First-principles data

monoclinic BaSn<sub>2</sub>O<sub>3</sub> in C2/c, #15; r²SCAN; formation energy from the elements -1.97 eV atom⁻¹
UZrC2 in R-3m; r²SCAN; average volume per atom 14.3 Å^3/atom
VO in Pmmn; an independent-particle absorption spectrum (r²SCAN+U); photovoltaic efficiency limit for an absorber thickness of 100 nm 2.5 %
Lu2WO6 in P2/c, temperature: 300; HSE06; c-axis κ<sub>l</sub> at T = 300 K obtained by solving the BTE at the HSE06 level 4.34 W m-1 K-1
orthorhombic BaCaTi<sub>2</sub>O<sub>6</sub> in Amm2, #38; r²SCAN, on the structure from HSE06; electronic contribution to the dielectric constant (r2SCAN) 4.70
trigonal Tm<sub>6</sub>MnGe<sub>2</sub>S<sub>14</sub> in P3, #143; HSE06 (remark: 4f levels left out); calculated smallest valence-to-conduction band separation at the same k-point 2.41 eV
tetragonal Ga<sub>2</sub>SiS in I-42d, #122; r²SCANh, of the electrons alone, at long wavelengths; birefringence 0.107; optical index n 3.090
monoclinic Y2O3 in C2/m; HSE06; HSE06 lattice thermal conductivity in the a direction at 300 K from the phonon BTE 4.28 W m-1 K-1; κ<sub>ph</sub>,b (300 K, HSE06 BTE) 5.29 W m-1 K-1; c-axis κ<sub>l</sub> at T = 300 K obtained by solving the BTE at the HSE06 level 3.96 W m-1 K-1; mean free path above which phonons carry half of the heat at 300 K (Boltzmann transport, HSE06) 31.8 nm; HSE06-BTE average κ<sub>lat</sub> at 300 K with no isotope scattering 4.52 W m-1 K-1; 4ph share of heat-carrying phonon scattering at T = 300 K in HSE06 10 % [expt.: Y2O3 (Ia-3): thermal conductivity = 13.5 W/(m K) (approximate value), thermal conductivity = 14.8 W/(m K) (polycrystal, 99.99% dense, 295 K, laser flash)]
triclinic HgIn<sub>6</sub>Te<sub>4</sub> in P-1, #2, (11-1) facet; r²SCAN+rVV10; workfunction 4.51 eV
HfSiO4 in I41/amd, (100) surface; r²SCAN+rVV10; surface energy σ 1.37 J m⁻²
Y5Pb3 in P63/mcm, (0001) surface; r²SCAN; surface energy σ 1.01 J m⁻²
tetragonal Zr<sub>2</sub>Cd<sub>3</sub> in I4/mmm, #139; r²SCAN; ρ 7.97 g/cm³; energy relative to competing phases 36 meV/atom; atomisation energy per atom 3.03 eV atom⁻¹; N(E<sub>F</sub>) 0.61 per eV per atom